When CdHgSeTe (space group R3m) (+3% biaxial strain in the (0001) plane) is calculated with PBE+D3(BJ) (remark: without LO-TO splitting), the highest phonon wavenumber at q = 0 (without LO–TO splitting) is 157 cm⁻¹.
We ran PBE on RbCsFCl (space group P4mm) (+1.5% axial strain along [110] at fixed cross-section) (remark: without LO-TO splitting) and found that its highest phonon wavenumber at q = 0 (without LO–TO splitting) is 172 cm⁻¹.
We ran PET-OMAD-S (machine-learned potential) on InBGaAl₂P₅ (space group R3m) (remark: without LO-TO splitting) and found that its highest phonon wavenumber at q = 0 (without LO–TO splitting) is 701 cm⁻¹.
When zinc-blende SiGe (space group F-43m) (-0.75% biaxial strain in the (001) plane) is calculated with PBEsol (remark: without LO-TO splitting), the highest phonon wavenumber at q = 0 (without LO–TO splitting) is 411 cm⁻¹. As measured, Si0.5Ge0.5 (diamond-type random alloy, Fd-3m) has a highest zone-centre phonon of 490 cm⁻¹ (film, 300 K, Raman scattering).
We ran PET-MAD-S 1.6 (machine-learned potential) on FeLiP (space group P4/nmm) (remark: without LO-TO splitting) and found that its highest phonon wavenumber at q = 0 (without LO–TO splitting) is 413 cm⁻¹.
We ran r2SCAN on WMgSr₂O₆ (space group I4/m) (remark: without LO-TO splitting) and found that its highest phonon wavenumber at q = 0 (without LO–TO splitting) is 853 cm⁻¹. In the lab, WMgSr2O6 (I4/m) shows a highest zone-centre phonon of 857 cm⁻¹ (powder, Raman).
We ran PBEsol+D3 on Ca2ZnO2Cl2 (space group I4/mmm) (at 15 GPa) (remark: without LO-TO splitting) and found that its highest phonon wavenumber at q = 0 (without LO–TO splitting) is 756 cm⁻¹.
We ran PBE on MgSr₂BaGe₂O₈ (space group P3̄m1) (remark: without LO-TO splitting) and found that its highest phonon wavenumber at q = 0 (without LO–TO splitting) is 794 cm⁻¹.
We ran PBE on AlCu₂Ta (space group P4mm) (remark: without LO-TO splitting) and found that its highest phonon wavenumber at q = 0 (without LO–TO splitting) is 305 cm⁻¹.
When Mg₃As₂ (space group Pn3̄m) (ε_biax = +0.8% in the (001) plane) is calculated with PET-OMat-S+D3(BJ) (machine-learned potential) (remark: without LO-TO splitting), the highest phonon wavenumber at q = 0 (without LO–TO splitting) is 360 cm⁻¹.
We ran PBEsol on ZnCdTe₂ (space group P3m1) (remark: without LO-TO splitting) and found that its highest phonon wavenumber at q = 0 (without LO–TO splitting) is 175 cm⁻¹.
We ran PET-OMAD-S (machine-learned potential) on Ti₂SrPbO₆ (space group P4/mmm) (remark: without LO-TO splitting) and found that its highest phonon wavenumber at q = 0 (without LO–TO splitting) is 770 cm⁻¹.
We ran MACE-MPA-0 (machine-learned potential) on AlNi₂Mo (space group Fm3̄m) (remark: without LO-TO splitting) and found that its highest phonon wavenumber at q = 0 (without LO–TO splitting) is 265 cm⁻¹.
When GaIn₂AlO₆ (space group R3) is calculated with PBE (remark: without LO-TO splitting), the highest phonon wavenumber at q = 0 (without LO–TO splitting) is 625 cm⁻¹.
When TiSiC₂ (space group R3m) (ε_biax = +1% in the (0001) plane) is calculated with r2SCAN (remark: without LO-TO splitting), the highest phonon wavenumber at q = 0 (without LO–TO splitting) is 761 cm⁻¹.
We ran GFN1-xTB (tight binding) on SiSn (space group Pmma) (remark: without LO-TO splitting) and found that its highest phonon wavenumber at q = 0 (without LO–TO splitting) is 459 cm⁻¹.